According to PET-OMat-S (machine-learned potential), the lanthanum ruthenium phosphide LaRu2P2 (I4/mmm, No. 139) has a formation enthalpy of -1.05 eV per atom.
At the GGA-PBEsol level, a nanosheet of TiSnSe2Te2 (remark: doubtful) shows an electron work function of 5.03 eV.
According to PET-OMat-S+D3(BJ) (machine-learned potential), the lutetium zinc sulfide Lu2ZnS4 (Fd-3m, No. 227) (at the lattice parameters of Lu2CdS4) has a K_0 of 51 GPa.
According to GGA-PBE, the scandium copper indium oxide ScCu2InO4 (P-3m1, No. 164) (-3% (0001) biaxial strain, out-of-plane dimension fixed) has a mean nearest-neighbour distance of 1.903 Å, a min. Cu–1NN distance of 1.820 Å and a largest Cu–ligand distance in the first coordination shell of 1.837 Å.
According to GGA-PBEsol, cotunnite (plumbous chloride) (remark: without LO-TO splitting) has a highest phonon wavenumber at q = 0 (without LO–TO splitting) of 219 cm^-1.
According to GGA-PBE, rosiaite-type strontium metaantimonate (-1.5% (0001) biaxial strain) has a calculated direct gap E_g,dir of 3.296 eV.
At the GGA-PBE level, Hf4Fe5Ni3 intermetallic (P63/mmc, No. 194) shows an a of 4.919 Å and a c of 15.96 Å.
As measured, SnO2 (P42/mnm) has a volume of 11.91 Å³/atom (diffraction). At the rigid-ion Morse (force field) level, fluorite-type tin(IV) oxide (Fm-3m, No. 225) shows a V/N of 10.9 Å^3/atom.
According to r2SCAN meta-GGA, Ga2GeSiO7 (Cm, No. 8) has a V/N of 11.0 Å^3/atom.
According to SCAN, HfZr2TiN4 (Pmm2) (-1% biaxial strain in the (001) plane) has a DOS within ~0.2 eV of E_F of 0.261 states/eV per atom.
At the GGA-PBEsol level, GeSiO4 (P2, No. 3) (-0.5% [001] uniaxial strain) (remark: without LO-TO splitting) shows a highest phonon wavenumber at q = 0 (without LO–TO splitting) of 1088 cm^-1.
As measured, WO2 (P21/c) has a volume of 11.09 Å³/atom (diffraction). According to rev-vdW-DF2, tungsten(IV) oxide (WO2) (P63/mmc, No. 194) has a V/N of 11.6 Å^3/atom.